First-principles data

Crystal	Symmetry	Case	Method	Result	experimental value
Co$_3$MnSe$_2$S$_6$	R$\bar{3}$	-	r²SCAN	maximum on-site magnetic moment 4.23 Bohr magnetons; magnetisation μ$_{0M}$ 0.49 T; absolute DOS spin polarization at E$_F$ 100 %; FM stabilisation energy against the most favourable competing order 78 meV per magnetic atom	-
cubic ZrV$_2$O$_7$	Pa$\bar{3}$	-	r²SCAN	bulk modulus B 77 GPa	bulk modulus = 17 GPa (high-pressure synchrotron X-ray powder diffraction)
MgTi$_3$C$_2$N$_2$	R$\bar{3}$m	(01$\bar{1}$8) facet	r²SCAN	vacuum work function 4.01 eV	-
ZnMo$_6$S$_{14}$Cl$_{10}$	R3m	-	r²SCAN+D4	magnetic moment 0.00 μ_B/atom	-
Rb2Hf6Ti9C12O6	P-31m	-	r²SCAN	formation energy from the elements -1.63 eV atom⁻¹	-
ScNiGa$_2$	Cmcm	H interstitial defect (H$_{\mathrm{i}}$)	r²SCAN	change in total magnetic moment of the cell on adding one H atom 0.00 Bohr magnetons	-
KSr4Au2Si2Cl3	R-3m	-	r²SCAN+rVV10	mass density 4.83 g/cm3; cohesive energy (E$_{coh}$) 4.03 eV atom⁻¹; electronic DOS g(E$_F$) 0.172 per eV per atom	-
NaPtGa$_2$	P$\bar{3}$m1	-	r²SCAN+rVV10	cell volume per atom 17.9 Å3/atom	-
MgGe$_2$TeSe$_2$	P$\bar{3}$m1	-	r²SCAN+rVV10	bulk modulus B 62 GPa	-
InAlSi$_2$Se$_6$	P4/mbm	-	HSE06	calculated E$_g$ (direct) 1.60 eV	-
Lu$_2$Sn$_2$O$_7$	Fd$\bar{3}$m	put: donor, on: anion, density: saturated, kelvin: 300, level: hse06-edges	py-sc-fermi, on r²SCAN's energies with HSE06's band edges	common logarithm of the number of conduction electrons per cubic centimetre at 300 K 6.5; log₁₀ of the number of donor atoms incorporated in the lattice per cubic centimeter 17.3; Fermi level position below the conduction band minimum at 300 K 0.72 eV	-
MgZrN$_2$	I4$_1$/amd	-	r²SCAN	cell volume per atom 11.4 Å3/atom	-